Calculated properties

MgZnO2 (P3m1), (11-20) surface, 4.9 Å film | GGA-PBEsol | electron affinity 3.45 eV
monoclinic AlGaInP3 (Cm, no. 8), neutral aluminum vacancy defect, 36-atom cell | r²SCAN+D3(BJ) (remark: doubtful: the moment doesn't fit the electron count, so bands are partly filled on this k-mesh) | net spin moment of the cell 2.509 μB | largest spin moment on one atom 0.260 μB
TiVMo2S8 (P-1) | r²SCAN+rVV10 (remark: doubtful: the cell and its end members may not have kept one structure) | energy of mixing from VMoS4 and TiMoS4 in the C2/m structure -1.410 meV/atom
cotunnite-type barium hydride, (010) surface plane, 6.2 Å film | GGA-PBE | electron affinity 0.99 eV
InAlS3 (R-3), (10-10) surface, 3.7 Å film | GGA-PBE | computed smallest direct gap 1.954 eV
rhombohedral C2Hf5N3 (R-3m, no. 166) | PET-OMAD-S (machine-learned potential) | elastic constant C44 192.9 GPa | Poisson's ratio (Hill average) 0.227 | longitudinal speed of sound in a polycrystal 5.891 km/s | transverse speed of sound in a polycrystal 3.503 km/s | elastic Debye temperature 508.3 K
monoclinic GeN2OSi (Cc, no. 9) | GGA-PBEsol | mean distance from Ge to its 4 nearest neighbours 1.813 Å | mean distance from Si to its 4 nearest neighbours 1.708 Å
cubic calcium fluoride (CaF2) (Fm-3m, no. 225) | GGA-PBE (remark: doubtful: it includes the strain energy of another functional's geometry) | formation energy -3.96 eV/atom [experiment: formation enthalpy = -1219.6 kJ/mol (fluorite, 298 K)]
monoclinic yttrium tantalate (YTaO4) (P2/c, no. 13), (010) surface plane, 5.4 Å film | PBE0@PBE | electron affinity 1.78 eV
orthorhombic tin selenide (Pnma, no. 62), isolated sheet, 1 layer | GGA-PBE | ionization potential 4.28 eV [experiment: SnSe (orthorhombic (GeS-type, Pnma)): ionisation energy = 4.92 eV ((100) face, XPS secondary cut-off)]
xenotime yttrium phosphate | GGA-PBE | elastic constant C44 70.37 GPa | highest zone-centre vibration of the computed cell 1007 cm⁻¹ | Poisson's ratio (Hill average) 0.300 | longitudinal speed of sound in a polycrystal 7.160 km/s | transverse speed of sound in a polycrystal 3.825 km/s | elastic Debye temperature 552.0 K
dhcp aluminum, (0001) surface plane, 11.8 Å film | LDA | work function 4.17 eV [experiment: Al (Fm-3m): work function = 4.28 eV (clean metal electrode)]